Formula	Space group	Case	Functional	Volume [Å³/atom]	observed
In4HfZrSi2O14	Cm	-	DFT (PBE)	14.2	-
Ni2CuZn3	P4/mmm	+1% biaxial strain in the (110) plane	DFT (PBEsol)	11.9	-
W2S3Se	P3m1	-1.2% biaxial strain in the (0001) plane	GFN1-xTB (tight binding)	17.1	-
monoclinic Sn2STe	Cm	-	DFT (PBE)	29.0	-
CaSnZr2O6	P4/mmm	-	DFT (PBEsol)	13.9	-
MgZn3S4	Pm-3m	at 7.5 GPa	SevenNet-0 (machine-learned potential)	15.7	-
InScO3	C2/m	-	r2SCAN meta-GGA	12.7	-
monoclinic Au3Ag5	Pm	under uniaxial strain of -1% in the [100] direction	EAM (force field)	16.9	-
rhombohedral Au4SnIn	R3	external pressure of 8 GPa	r2SCAN meta-GGA	18.8	-
cubic lithia	Fm-3m	+2.4% (110) biaxial strain	WC	8.7	unstrained Li2O (Fm-3m): volume 8.23 Å³/atom (diffraction)
monoclinic Ga2Al2N3Sb	Pm	-2.25% (001) biaxial strain	DFT (PBEsol)	14.2	-
orthorhombic SnGeO4	Pmn21	under uniaxial strain of +3% in the [100] direction	DFT (PBEsol)	10.9	-
HfMoO5	Pm	-1.5% uniaxial strain along [100]	DFT (PBE)	13.8	-
rhombohedral HgZnTe2	R3m	-1.2% (0001) biaxial strain	DFT (PBEsol)	30.7	-
cubic LuTmIn2	Fm-3m	-	MACE-MPA-0 (machine-learned potential)	25.7	-
orthorhombic TiWO5	Pmm2	-	PET-OMAD-S (machine-learned potential)	13.0	-
InGa2N3	I-4m2	-1% uniaxial strain along [001]	GFN1-xTB (tight binding)	14.1	-
Cs2HgGeBr6	P4/mmm	-	DFT (PBEsol)	33.4	-
CaCH2O3Cl	C2/m	+2% biaxial strain in the (001) plane	r2SCAN meta-GGA	12.0	unstrained CaCH2O3Cl (C2/m): volume 11.88 Å³/atom (diffraction)
cubic VNiSi	F-43m	-	DFT (PBE)	13.8	-
trigonal InAl7N8	P3m1	+2% (10-10) biaxial strain	MACE-MPA-0+D3(BJ) (machine-learned potential)	11.3	-
orthorhombic Sr2CdWO6	Imm2	-	PET-OMat-S (machine-learned potential)	14.6	-
trigonal neodymium oxyselenide	P-3m1	-1% (0001) biaxial strain	PET-OMat-S (machine-learned potential)	19.5	unstrained Nd2O2Se (P-3m1): volume 19.12 Å³/atom (diffraction)
T2-Nb5B2Si	-	-	DFT (PBEsol)	13.9	-